Simulation summary

1. Y2SnTe4 (C2/m): r²SCAN volume 35.9 Å3/atom
2. Co₂MnFe (P4/mmm): PET-OMat-S (machine-learned potential) volume 11.7 Å3/atom
3. zincblende CdSe (F4̄3m), ε_[111] = -1.6%, uniaxial: GGA-PBEsol volume 28.1 Å3/atom; vs lab value: unstrained CdSe (P63mc): volume = 28.05 Å³/atom (diffraction)
4. HgAlSCl (P3m1): r2SCAN+D3(BJ) volume 25.9 Å3/atom
5. Te₂Se (Pnnm): PET-OMat-S+D3(BJ) (machine-learned potential) volume 30.1 Å3/atom
6. Pb₃CdSTe₃ (R3m): LDA volume 28.6 Å3/atom
7. L12 MnNi3 (Pm-3m): r²SCAN volume 11.2 Å3/atom; vs lab value: volume = 11.60 Å³/atom (diffraction)
8. La2RuPd (P4/mmm): LDA volume 21.9 Å3/atom
9. ZrWSe₄ (P2/m): rVV10 volume 23.2 Å3/atom
10. Zr3Sb (Pmmn): PET-MAD-S 1.6 (machine-learned potential) volume 22.3 Å3/atom
11. ThCr2Si2-type GdIr₂Si₂, (001)-plane biaxial strain: -2%: PET-OMat-S (machine-learned potential) volume 16.4 Å3/atom
12. NbPdGe (P6₃/mmc): GGA-PBEsol volume 15.5 Å3/atom
13. GaAlP₂ (P4̄m2), under 4.5 GPa pressure: GFN1-xTB (tight binding) volume 20.7 Å3/atom
14. MgCd₃Se₄ (P4̄3m): PET-OMAD-S (machine-learned potential) volume 27.6 Å3/atom
15. zincblende BeSe, (001)-plane biaxial strain: +0.5%: GFN1-xTB (tight binding) volume 17.1 Å3/atom
16. HgSnSe (Cmme): GGA-PBEsol volume 25.6 Å3/atom